Q: What does DFT (PBEsol) give for cubic Cu2O [Pn-3m, no. 224] (at 2 GPa) (remark: without LO-TO splitting)?
A: The highest Γ-point phonon frequency is 667 cm⁻¹.
In the lab, Cu2O (cuprite, Pn-3m) at ambient pressure shows a highest zone-centre phonon of 605 cm⁻¹ (single crystal, infrared reflectance with Kramers-Kronig transformation).